Computed values

Formula, Symmetry, System, Method, Remark, Result, expt.
MgCdZn2S4, Amm2, -, HSE06 hybrid DFT, -, calculated smallest direct gap 3.085 eV, -
tetragonal Zn8SeTe7, P-4m2, -, r2SCAN meta-GGA, -, calculated band gap 1.66 eV, -
trigonal Co2Zn2Ge, P-3m1, "uniaxial strain ∥ [11-20]: -2.4%, transverse dimensions constant", DFT (PBEsol), without LO-TO splitting, highest zone-center phonon 321 cm-1, -
tetragonal B7N4P3, I-4m2, -, DFT-LDA, -, calculated band gap 0.72 eV, -
orthorhombic strontium orthogermanate, Ama2, ε_biax = -2% in the (010) plane, r2SCAN meta-GGA, -, lattice constant a 7.757 Å; lattice constant b 9.617 Å; lattice constant c 5.763 Å; density 4.818 g/cm³; mean distance to the nearest neighbour 1.938 Å; shortest distance from O to its first shell of neighbours 1.753 Å, -
monoclinic Ag2HgGeS2Te2, C2, [010] axis strained uniaxially by -1.5%, r2SCAN meta-GGA, -, lowest optical phonon at the zone centre (negative if imaginary) 23.18 cm⁻¹, -
LaYPt2, Amm2, -, HISS, -, lowest optical phonon at the zone centre (negative if imaginary) 68.65 cm⁻¹, -
Ba2In2O5, C2/m, -, r2SCAN+D3(BJ)-ATM, -, volume 17.0 Å³/atom, Ba2In2O5 (Ima2): volume = 16.97 Å³/atom (diffraction)
Au4In7Pd, P-43m, -, HSE06 hybrid DFT, -, volume 23.0 Å³/atom, -
tetragonal La2PSe, P4/mmm, -, DFT-LDA, -, elastic Debye temperature 310.6 K, -
spinel zinc gallate, -, -, SevenNet-0+D3(BJ) (machine-learned potential), without LO-TO splitting, highest zone-center phonon 673 cm-1, "highest zone-centre phonon = 706 cm⁻¹ (powder, Raman)"
trigonal InGa7Se6S2, P3m1, P = 1.5 GPa, r2SCAN+D3(BJ), -, lattice constant a 3.713 Å; lattice constant c 31.20 Å; density 5.087 g/cm³; mean distance to the nearest neighbour 2.431 Å; shortest distance from Ga to its first shell of neighbours 2.362 Å; longest distance from Ga to its first shell of neighbours 2.588 Å, -
tetragonal Ta5W, P4/mmm, -, HSE06 hybrid DFT, -, calculated band gap 0.00 eV, -
monoclinic Ca2Al3GaTe8, Pm, -, PBEsol+D3, doubtful: it includes the strain energy of another functional's geometry, energy of mixing from CaAl2Te4 and CaGa2Te4 in the Cccm structure 0.425 meV/atom, -
AgGa4AlTe8, P-42m, -, DFT (PBEsol), doubtful: the gap is so narrow that the bands may be inverted, electron effective mass 0.09 m_e, -
MnPd, P4/mmm, -, PBEsol+SOC, -, "density of states within about 0.4 eV of the Fermi level 0.545 states/eV per atom; largest spin moment on one atom 3.765 μB; largest orbital moment on one atom, in size 0.010 μB", "MnPd (CuAuI type, P4/mmm): ordered moment = 4.4 μB (for Mn, 298 K, neutron diffraction)"